DFT results

Compound, Symmetry, System, Functional, E_f [eV per atom], measured
Cu5FeO8, F-43m, -, r2SCAN+U, -0.80, -
DyNbO4, I41/a, -, PBE0, -3.33, -
BaCaZr2O6, Imm2, -, DFT-r2SCAN, -3.55, -
C3Hf2Nb2, "R-3m, #166", -, DFT-r2SCAN, -0.86, -
BaMgO6SrW, "F-43m, #216", -, DFT-r2SCAN, -3.00, -
Ag4AlCa, "Cmmm, #65", -, revTPSS, -0.20, -
Bi2WO6, Aea2, -, HSEsol, -1.71, Bi2WO6 (Pca21): formation enthalpy = -1441 kJ/mol (oxide-melt solution calorimetry)
C15 Co2Lu, -, -, DFT-r2SCAN, -0.20, -
Hg2Mg3Na, "Pmma, #51", -, DFT-r2SCAN, -0.20, -
SrTiN2, P4/nmm, -, DFT-r2SCAN, -1.59, -
Hf2Pt3Zn, "P-3m1, #164", -, DFT-r2SCAN, -0.99, -
AgCdGaTe3, Cm, -, DFT-HSE06, -0.44, -
Nd3OZn, "I4/mcm, #140", nonmagnetic calculation, DFT-r2SCAN, -1.35, -
NaCl-type GaTe, -, -, r2SCAN+rVV10, -0.23, "GaTe (C2/m): formation enthalpy = -78.8 kJ/mol (298 K, calorimetry)"
Hf3Nb2B6, Cmmm, -, DFT-r2SCAN, -0.89, -
Fe2Mn3Si3, "P6_3/mcm, #193", -, DFT-r2SCAN, -0.37, -